{"formula": "KAgF6", "sg": "R-3m", "xc": "r2SCAN+D4", "remark": "doubtful", "electron band mass [m0]": 2.69}
{"formula": "Lu3Zn2Ga", "sg": "P4/mmm", "xc": "PET-OMat-S (machine-learned potential)", "Hill-averaged shear modulus GH [GPa]": 32.57, "Hill Young's modulus EH [GPa]": 83.70, "second-order elastic constant C11 [GPa]": 84.46, "second-order elastic constant C12 [GPa]": 53.85, "second-order elastic constant C13 [GPa]": 55.11, "second-order elastic constant C33 [GPa]": 86.48}
{"formula": "orthorhombic In3SbTe2", "sg": "Immm", "xc": "DFT (PBEsol)", "mean atomic volume [Å³/atom]": 28.5}
{"formula": "Ir2CuZn", "sg": "P4mm", "case": "+1.5% uniaxial strain along [100]", "xc": "hybrid DFT (HSE06)", "remark": "without LO-TO splitting", "top zone-centre optical mode [cm^-1]": 221}
{"formula": "orthorhombic Ta2NbWRu2 intermetallic", "sg": "Cmmm", "xc": "optPBE-vdW", "mean atomic volume [Å³/atom]": 16.4}
{"formula": "rhombohedral LaCeTiAlO6", "sg": "R3", "xc": "hybrid DFT (HSE06)", "remark": "doubtful: it includes the strain energy of another functional's geometry", "enthalpy of formation [eV/atom]": -3.52}
{"formula": "tetragonal Ti5MoCo4 intermetallic", "sg": "P4/mmm", "case": "(110) plane strained biaxially by -1.5%", "xc": "DFT (PBEsol)", "mean atomic volume [Å³/atom]": 13.0}
{"formula": "tetragonal TiCoAl intermetallic", "sg": "I4mm", "xc": "DFT (r2SCAN)", "enthalpy of formation [eV/atom]": -0.39}
{"formula": "Ti4Zn", "sg": "I4/mmm", "xc": "r2SCAN+SOC", "mean atomic volume [Å³/atom]": 16.6}
{"formula": "monoclinic ordered YTa0.5Nb0.5Se4", "sg": "C2", "xc": "DFT (PBEsol)", "lowest zone-center optical phonon frequency (negative if imaginary) [cm^-1]": 43.63}
{"formula": "MnRuZn4", "sg": "P4/mmm", "xc": "DFT (PBEsol)", "remark": "without LO-TO splitting", "top zone-centre optical mode [cm^-1]": 250}
{"formula": "cubic magnesium lutetium nitride (MgLu3N)", "sg": "Pm-3m", "xc": "PET-OMAD-S (machine-learned potential)", "mean atomic volume [Å³/atom]": 20.3}
{"formula": "CdHg3Te4", "sg": "I-42m", "case": "at 3 GPa", "xc": "PBEsol+D3", "calculated VBM–CBM gap [eV]": 0.00}
{"formula": "tetragonal yttrium titanium germanide (YTi2Ge2)", "sg": "I4/mmm", "xc": "DFT (PBEsol)", "remark": "without LO-TO splitting", "top zone-centre optical mode [cm^-1]": 296}
{"formula": "trigonal GeSi2", "sg": "P-3m1", "case": "(0001) plane strained biaxially by -1.5%", "xc": "GLLB-SC", "calculated Eg (direct) [eV]": 1.835}
{"formula": "trigonal hafnium titanium tin carbide (HfTi2SnC4)", "sg": "P3m1", "xc": "TASK", "remark": "doubtful", "electron band mass [m0]": 0.90}
{"formula": "tetragonal tantalum boride (TaB2)", "sg": "I4_1/amd", "observed": "TaB2 (P6/mmm): volume = 8.93 Å³/atom (diffraction)", "xc": "LAK", "mean atomic volume [Å³/atom]": 9.3}
{"formula": "tetragonal Zr2TiRh intermetallic", "sg": "P4/mmm", "xc": "DFT (PBEsol)", "DOS within ~0.2 eV of EF [states/eV per atom]": 1.314, "Fermi velocity averaged over the Fermi surface [10⁵ m/s]": 2.658, "Hill-averaged shear modulus GH [GPa]": 45.50, "Hill Young's modulus EH [GPa]": 122.8, "second-order elastic constant C11 [GPa]": 185.6, "second-order elastic constant C12 [GPa]": 119.0}
{"formula": "GeHf2SiSb2", "sg": "P-4m2", "xc": "PET-OMat-S (machine-learned potential)", "enthalpy of formation [eV/atom]": -0.45}
{"formula": "HfPt3S8", "sg": "P-3m1", "case": "-3% biaxial strain in the (0001) plane", "xc": "r2SCAN+D3(BJ)", "out-of-plane strain ε⊥ for the (0001) orientation [%]": 4.461}
{"formula": "LaPtO4", "sg": "P-1", "xc": "DFT (r2SCAN)", "Hill-averaged shear modulus GH [GPa]": 32.65, "Hill Young's modulus EH [GPa]": 87.98, "νH": 0.347, "longitudinal wave speed cL in a polycrystal [km/s]": 4.272, "S-wave velocity of the polycrystalline material [km/s]": 2.066, "Debye characteristic temperature from elastic data [K]": 284.2}
{"formula": "MoN", "sg": "P63/mmc", "case": "at 4.5 GPa", "xc": "vdW-DF-C09", "DOS within ~0.2 eV of EF [states/eV per atom]": 0.382}
{"formula": "monoclinic Ta3NbAsBi3", "sg": "Cm", "xc": "DFT (r2SCAN)", "ρ [g/cm³]": 12.90, "mean distance to the closest neighbouring atom [Å]": 2.698, "length of lattice vector a [Å]": 12.95, "unit cell dimension b [Å]": 3.683, "c-axis lattice parameter [Å]": 7.537, "lattice parameter β (conventional cell) [deg]": 106.7}
{"formula": "rhombohedral Zr2VAl3 intermetallic", "sg": "R-3m", "case": "-2.4% axial strain in the [0001] direction", "xc": "DFT-LDA", "net magnetization [μB/atom]": 0.00}
{"formula": "tetragonal Sc3Pd2Au intermetallic", "sg": "P4/mmm", "xc": "r2SCAN+rVV10", "enthalpy of formation [eV/atom]": -0.91}
{"formula": "trigonal Ga2Al4N5P", "sg": "P3m1", "case": "(11-20) biaxial strain, ε∥ = +2.25%, ε⊥ = 0", "xc": "DFT (PBEsol)", "lowest zone-center optical phonon frequency (negative if imaginary) [cm^-1]": 71.04}
{"formula": "cubic lead aluminum tantalum oxide (Pb2AlTaO6)", "sg": "Fm-3m", "case": "pressurized to 1.5 GPa", "xc": "hybrid DFT (HSE06)", "length of lattice vector a [Å]": 7.818, "ρ [g/cm³]": 9.986, "mean distance to the closest neighbouring atom [Å]": 2.098, "d_min(Pb–first shell) [Å]": 2.764, "distance from Pb to its farthest first-shell neighbor [Å]": 2.764, "relative volume change [%]": -0.769}
{"formula": "rhombohedral yttrium chromium nitride (Y2CrN)", "sg": "R-3m", "case": "(0001) plane strained biaxially by +1.5%", "xc": "HSE12s", "DOS within ~0.2 eV of EF [states/eV per atom]": 0.327, "spin polarization near the Fermi level [%]": 14.74, "largest local magnetic moment (spin contribution) [Bohr magnetons]": 4.488, "elastic strain energy [meV/atom]": 5.409, "⟨σ∥⟩ (tension positive) [GPa]": 2.819}
{"formula": "hexagonal niobium sulfide (NbS)", "sg": "P-6m2", "case": "(10-10) biaxial strain, ε∥ = +2%, ε⊥ = 0", "xc": "hybrid DFT (HSE06)", "remark": "without LO-TO splitting", "top zone-centre optical mode [cm^-1]": 348}
{"formula": "trigonal B3N2P", "sg": "P3m1", "xc": "DFT (PBEsol)", "calculated VBM–CBM gap [eV]": 0.00}
{"formula": "hexagonal yttrium scandium copper silicide (Y3Sc3CuSi2)", "sg": "P-62m", "xc": "DFT (r2SCAN)", "remark": "doubtful", "ρph(300 K) in the ab plane [uOhm cm]": 270.4, "phonon-limited electrical resistivity ρc at room temperature [uOhm cm]": 327.8, "electron-phonon coupling strength λ": 0.856, "electron mean free path λ (300 K) [nm]": 0.916}
{"formula": "Zr2Cr3Ir", "sg": "R-3m", "xc": "DFT (PBEsol)", "remark": "without LO-TO splitting", "top zone-centre optical mode [cm^-1]": 328}